Calculated properties

## Ge$_3$Hf$_4$SnTe$_4$ in P-42m
phonons alone in r2SCAN, at 300 K results
electronic mean free path ℓ at T = 300 K calculated with r²SCAN: 18.1 nm

## MoS$_8$W$_3$ in P-6m2
DD-RSH-CAM with spin-orbit coupling results
computed VBM–CBM gap: 1.36 eV
experimental value: Mo0.25W0.75S2 (alloy, P63/mmc): optical gap 1.9 eV (1 layer, reflectance contrast at room temperature)

## Al$_5$Mn$_6$Si$_6$ in Pmm2
r2SCAN+rVV10 results
maximum local moment m$_{max}$: 1.47 μ_B
magnetization: 0.17 T
modulus of the electron spin polarization P(E$_F$): 100 %
min(E$_{non}$-FM) − E$_{FM}$: 7 meV per magnetic atom

## Mg4Cd3ZnTe8 in P-4
r2SCAN+rVV10 results
pressure coefficient of the mean refractive index: -0.28 10⁻³ per GPa
max. stress optical coefficient (SOC): 37.29 per TPa
maximum M$_2$ (longitudinal acoustic mode): 5.21 10⁻¹⁵ s³/kg
max. Brillouin FOM (n⁷p²/ρv): 33.3 10⁻⁹ m² s/kg